First-principles data

| Formula | Space group | System | Method | Remark | Result | lab value |
|---|---|---|---|---|---|---|
| HfSiO$_4$ (010) | Cmmm, No. 65 | 6.5 Å thick layer | DFT (LDA) | doubtful: it includes the strain energy of another functional's geometry | surface energy γ 1.33 J m⁻² | - |
| MoIr | R-3m, No. 166 | - | DFT-PBEsol | - | heat of formation -0.12 eV per atom | - |
| PtSn4 | Ccce | (001) surface, 12.8 Å film | DFT-PBE | - | DOS near E$_F$ (about ±0.2 eV) 0.458 states/eV per atom | - |
| Pb2ZrTiO6 | Fm-3m | - | DFT-PBE | - | hole conductivity effective mass (directional harmonic mean) 0.452 m0 | - |
| rhombohedral LaOF (0001) | R-3m, No. 166 | 13.4 Å thick layer | DFT-PBEsol | - | ionization potential 5.64 eV | - |
| ordered HgS$_{0.5}$Te$_{0.5}$ | P-4m2, No. 115 | neutral Te-on-Hg antisite defect (Te$_\text{Hg}$), biaxial ε$_∥$ = -0.5% on (001), 32 atoms/cell | DFT-PBE | - | average outward displacement of the defect's nearest neighbors 0.044 Å; maximum host-atom displacement 0.385 Å | - |
| AuIn2Sn2 | C2/m | (001) surface, 12.7 Å film | DFT-PBE | doubtful | DOS near E$_F$ (about ±0.2 eV) 0.501 states/eV per atom | - |
| rutile SnO2 | P42/mnm | Cl substituting for O, 1 in 32 | optB86b-vdW | doubtful: it includes the strain energy of another functional's geometry | substitutional energy 3.14 eV | - |
| LuAl$_3$ (0001) | P6$_3$/mmc, No. 194 | 6.9 Å thick layer | DFT (LDA) | doubtful | DOS near E$_F$ (about ±0.2 eV) 0.475 states/eV per atom | - |
| Ca$_3$SnH$_2$ (110) | Cmcm, No. 63 | 13.8 Å thick layer | DFT-PBEsol | - | electron affinity 2.74 eV | - |
| Ge5Si7 | Cm | Al substituting for Si (site 2 of 7), 7.14% Al | DFT-PBEsol | - | cell length a 13.03 Å; length of lattice vector b 3.907 Å; unit-cell edge length c 11.18 Å; average distance from the impurity site to the 4 nearest atoms 2.452 Å; volume change per atom 0.937 % | - |
| ordered In$_{0.5}$Al$_{0.5}$Sb | I-42d, No. 122 | - | DFT (r2SCAN) | doubtful: it includes the strain energy of another functional's geometry | heat of formation -0.27 eV per atom | - |
| zinc-blende CdSe | F-43m | - | PET-MAD-S 1.6+D3(BJ) (machine-learned potential) | - | bulk modulus 50 GPa | CdSe (P63mc): bulk modulus 55 GPa |
| Li$_{16}$Nb$_2$N$_8$O | R-3, No. 148 | - | MACE-MPA-0+D3(BJ) (machine-learned potential) | - | heat of formation -1.05 eV per atom | - |
| ordered W$_{0.5}$Mo$_{0.5}$Te$_2$ | P2$_1$/m, No. 11 | Se-for-Te substitution (Se$_\text{Te}$) (site 3 of 4), 1 out of 16 | SevenNet-l3i5 (machine-learned potential) | doubtful: it includes the strain energy of another functional's geometry | substitutional energy -0.62 eV | - |
| galena (PbS) | Fm-3m, No. 225 | (110)-oriented surface, 14.6 Å thick layer | r²SCAN+rVV10 | - | electron affinity 4.12 eV | PbS (Fm-3m): electron affinity 4.6 eV (300 K) |
| ordered In$_{0.75}$Ga$_{0.25}$As | P3m1, No. 156 | - | PET-OMAD-S+D3(BJ) (machine-learned potential) | - | heat of formation -0.14 eV per atom | - |
| Sc$_9$Al$_6$C$_2$N$_{13}$ | Cm, No. 8 | two dopants in close proximity | MACE-MPA-0 (machine-learned potential) | - | binding energy E$_b$ of the defect pair (negative for attraction) 0.034 eV | - |
| RuO$_2$ | P4$_2$/mnm, No. 136 | neutral Ru vacancy (V$_\text{Ru}$), Ru-rich case, periodic cell with 24 atoms | PET-MAD-S 1.6 (machine-learned potential) | - | formation enthalpy 4.01 eV | - |
| marcasite FeS2 | Pnnm | - | PET-OMat-S (machine-learned potential) | - | V/N 13.6 Å3/atom | volume 13.61 Å³/atom (diffraction) |
| FeTi2S4 | C2/m | (001) surface, 5.1 Å film | MACE-MPA-0 (machine-learned potential) | - | surface energy γ 1.19 J m⁻² | - |
| Pb2SnI6 | P-3m1 | S substituting for I (site 1 of 3), 1 in 24 | PBE+D3(BJ) | doubtful: the moment doesn't fit the electron count, so bands are partly filled on this k-mesh | total magnetization of the cell 0.896 μB; largest atomic spin magnetic moment 0.197 μB | - |
| ordered In$_{0.5}$Ga$_{0.5}$Te | R-3m, No. 166 | - | vdW-DF-cx | - | V/N 28.1 Å3/atom | - |
| TiSiN$_2$O | Cc, No. 9 | - | DFT-PBE | doubtful | hole conductivity effective mass (directional harmonic mean) 2.265 m0 | - |